First-principles data

| Crystal | Symmetry | System | Functional | Computed lowest direct bandgap [eV] | observed |
|---|---|---|---|---|---|
| SeTe<sub>2</sub>Zn<sub>3</sub> | P3m1, no. 156 | - | GW (G0W0@PBE) | 1.047 | - |
| Na2PdC2 | P-3m1 | +2% biaxial strain in the (0001) plane | HSE06@PBE | 1.684 | unstrained Na2PdC2 (P-3m1): smallest direct gap 2.09 eV (powder, diffuse reflectance) |
| Al<sub>3</sub>GaO<sub>6</sub> | R3, no. 146 | uniaxial [0001] strain of -3% | PBE0@PBE | 6.994 | Al3GaO6 (alloy, R-3c): band gap 7.88 eV (film, XPS energy-loss onset) |
| AlO<sub>4</sub>Ta | I4<sub>1</sub>md, no. 109 | - | rSCAN | 3.168 | - |
| AlB<sub>3</sub>P<sub>4</sub> | P-43m, no. 215 | - | PW91 | 1.035 | - |
| cubic AlAs | - | - | PBEsol0 | 3.186 | smallest direct gap 2.95 eV (cubic) |
| SeSi3O8 | C2 | - | HSE06@PBE | 5.521 | - |
| HfS<sub>2</sub>Se<sub>2</sub>Ti | - | two-dimensional crystal, uniaxially strained by +1.5% along a shortest lattice vector, transverse dimensions unchanged | r²SCAN | 0.471 | - |